Calculated properties

| formula | symmetry | case | measured | theory | remark | theoretical bandgap energy [eV] |
|---|---|---|---|---|---|---|
| AlGaScN₃ | P3̄m1, trigonal | - | - | r2SCAN+SOC | - | 1.10 |
| CoAsO₄ | C2/m, monoclinic | under biaxial strain of +2.4% in the (100) plane | - | HSE06+D3(BJ) | - | 4.04 |
| Sc₂Sr₃O₅S | P4/mmm, tetragonal | (001) plane strained biaxially by +2.25%, remaining dimensions unchanged | - | hybrid DFT (HSE06) | - | 4.40 |
| Fe3CoNi2 | Pmmm | - | - | PBEsol+DMFT | - | 0.00 |
| Fe₂MnRu₆Nb₃ | Immm, orthorhombic | - | - | PBEsol+DMFT | - | 0.00 |
| PdCoP | P4/nmm, tetragonal | - | - | hybrid DFT (HSE06) | - | 0.00 |
| Na₂KCsS₂ | P4mm, tetragonal | - | - | DFT-LDA | - | 2.06 |
| HfNbCGa | P6₃mc, hexagonal | - | - | hybrid DFT (HSE06) | - | 0.00 |
| GeSi4C4Sn | I-4 | +1.5% uniaxial strain along [001], other dimensions held | - | DFT (PBEsol) | - | 0.94 |
| Zn₃HgSe₂Te₂ | P3m1, trigonal | uniaxial strain ε = +1.5% along [112̄0] | - | N12 | - | 0.00 |
| ScZn3 | P63/mmc | on the lattice of TiZn3 | - | AM05 | - | 0.00 |
| C₄O₆ | P2₁/c, monoclinic | - | - | evGW0@r2SCAN | - | 6.64 |
| zircon-type LuPO4 | I41/amd | at 6 GPa | LuPO4 (I41/amd) at ambient pressure: band gap = 8.3 eV | hybrid DFT (HSE06) | - | 8.32 |
| half-Heusler IrHfSb | - | - | - | DFT (r2SCAN) | doubtful: two programs disagree under PBEsol | 1.35 |
| Zn₂CdSe₃ | P3m1, trigonal | pressurized to 1.5 GPa | - | r2SCANh | - | 1.98 |
| GaAl2N2As | I-4m2 | - | - | hybrid DFT (HSE06) | - | 0.00 |
| ZnSiN₂ | R3m, rhombohedral | applied [11̄00]–[0001] shear of +6.75% | - | MS2 | - | 0.84 |
| BeLi₂GeSe₄ | I4̄, tetragonal | using the Li₂BeSiSe₄ cell parameters | - | hybrid DFT (HSE06) | - | 2.81 |
| WC-type NbN | P6̄m2, hexagonal | uniaxial [112̄0] strain of -3%, laterally clamped | unstrained NbN (Fm-3m): band gap = 0 eV (a metal, no gap) | DFT-LDA | - | 0.00 |
| InNbTaC | P3̄m1, trigonal | - | - | hybrid DFT (HSE06) | - | 0.00 |
| Cd₅S₃Te₂ | I4̄m2, tetragonal | uniaxial strain ε = -2.25% along [001] | CdS0.6Te0.4 (alloy): optical gap = 1.54 eV (film, direct allowed transition, Tauc plot) | hybrid DFT (HSE06) | - | 1.40 |
| Lu2IClBr4 | P1 | on the lattice of In2IClBr4 | - | r2SCAN+D3(BJ) | - | 3.77 |
| In2Se5 | I4/m | - | - | hybrid DFT (HSE06) | - | 2.02 |
| AgTi₃ | Pm3̄n, cubic | under biaxial strain of -3% in the (001) plane | - | DFT-LDA | - | 0.00 |
| NiAs2 | Pnnm | on the lattice of NiP2 | unstrained NiAs2 (β, rammelsbergite, marcasite type, Pnnm): band gap = 0.05 eV (ceramic, approximate thermal gap from 400-500 K data, sintered sample, resistivity versus temperature) | TM | - | 0.00 |
| fluorite-type PtAl2 | Fm-3m | -3.6% uniaxial strain along [001] | unstrained PtAl2 (Fm-3m): band gap = 0 eV (a metal, no gap) | hybrid DFT (HSE06) | - | 0.00 |
| beta-AlCo | - | (111) plane strained biaxially by +3%, remaining dimensions unchanged | unstrained AlCo (Pm-3m): band gap = 0 eV (metallic, no gap) | hybrid DFT (HSE06) | - | 0.00 |
| Pr₂LiSe₃H | Immm, orthorhombic | - | - | PBEsol+SOC | - | 0.00 |
| Rh₄ScMg | F4̄3m, cubic | - | - | TM | - | 0.00 |
| CTe | P2₁3, cubic | - | - | HISS | - | 0.00 |
| Ga₃PtY₂ | Cm, monoclinic | - | - | OFR2 | - | 0.00 |
| InGa2As2Sb | Cm | - | - | AM05 | - | 0.00 |